ordered ZnS0.5Se0.5 (P3m1, trigonal) was studied in Stillinger-Weber (force field), where its volume equals 21.4 Å³/atom.
Within PBE+D3(BJ), Mo3ReS5Se3 (Cm, monoclinic) (under biaxial strain of +2.4% in the (100) plane) is found to have a volume of 18.7 Å³/atom.
ordered In0.5Al0.5N (P3m1, trigonal) (under biaxial strain of -2% in the (0001) plane) was studied in DFT-PBE, where its volume equals 12.9 Å³/atom.
Measurements on Nb2O5 (C2/c) find a volume of 11.91 Å³/atom (diffraction). Within CHGNet 0.3.0+D3(BJ) (machine-learned potential), diniobium pentoxide (Cmcm, orthorhombic) is found to have a volume of 14.6 Å³/atom.
In the lab, ZnTe (F-43m) shows a volume of 28.22 Å³/atom (diffraction). sphalerite zinc telluride was studied in PBE+D3(BJ), where its volume equals 28.2 Å³/atom.
Within MACE-MPA-0 (machine-learned potential), ordered Si0.5Ge0.5 (Iba2, orthorhombic) (under biaxial strain of +1.2% in the (001) plane) is found to have a volume of 20.1 Å³/atom.
ordered Sc0.5In0.5N (R-3m, rhombohedral) was studied in DFT-PBE, where its volume equals 12.2 Å³/atom.
Within BLYP, ordered In0.5Al0.5Sb (P-4m2, tetragonal) is found to have a volume of 35.0 Å³/atom.